Computed values

At the WC level, PuGa (space group Pm-3m) shows a magnetic moment per atom of 2.78 μB per atom.
At the PBEsol level, Fe3Zn (space group Immm) shows a magnetic moment per atom of 1.64 μB per atom.
As measured, CrCl3 (rhombohedral low-temperature phase, R-3) has a saturation moment per atom of 0.75 μB (in a saturating field, 2 K, magnetization). At the LDA+SOC level, chromium(III) chloride (CrCl3) (space group Pm-3m) shows a magnetic moment per atom of 0.76 μB per atom.
According to r²SCAN, Co4AgRu5 (space group P4/mmm) (lattice fixed to that of Co4AgAl5) has a magnetic moment per atom of 1.25 μB per atom.
At the LDA level, BaMn2PSb (space group I4mm) (FM spin arrangement) shows a magnetic moment per atom of 0.63 μB per atom.
At the r²SCAN level, Fe5NiPt6 (space group Immm) (remark: not the ground state) shows a magnetic moment per atom of 1.62 μB per atom.
According to WC, Ba3SrFe2O9 (space group P-3m1) has a magnetic moment per atom of 0.00 μB per atom.
Experimentally, unstrained Fe3Sn (P63/mmc) has a saturation moment per atom of 1.7 μB (single crystal, 2 K, SQUID magnetometry). According to r²SCAN, Fe3Sn (space group P63/mmc) ([1-100] axis strained uniaxially by +0.5%) has a magnetic moment per atom of 1.89 μB per atom.
According to HSE03, FePtNi3 (space group Imm2) has a magnetic moment per atom of 1.26 μB per atom.
In experiments on unstrained Ni2MnSb (Fm-3m), the saturation moment per atom is 0.825 μB. At the PBEsol level, Ni2MnSb (space group Pm-3m) (-1.2% biaxial strain in the (001) plane) shows a magnetic moment per atom of 1.05 μB per atom.
At the r²SCAN level, CuAlF6 (space group P-3) (remark: doubtful) shows a magnetic moment per atom of 0.08 μB per atom.
According to PBEsol, ZrCo5NiGe6 (space group Cmm2) ((010) biaxial strain, ε = +1%) has a magnetic moment per atom of 0.02 μB per atom.
At the r²SCAN-L level, Fe2InSe2 (space group I4/mmm) shows a magnetic moment per atom of 1.14 μB per atom.
At the PBEsol level, UFeS3 (space group Cmcm) (uniaxially strained by +2.4% along [001], zero transverse strain) shows a magnetic moment per atom of 0.40 μB per atom.
According to rMS-RPBEl, NbAl2Co (space group I4/mmm) (collinear AFM, moments changing sign from one (110) plane to the next) has a magnetic moment per atom of 0.00 μB per atom.
At the PBEsol level, Ni3Co2 (space group Cmmm) (lattice fixed to that of Rh3Co2) shows a magnetic moment per atom of 1.13 μB per atom.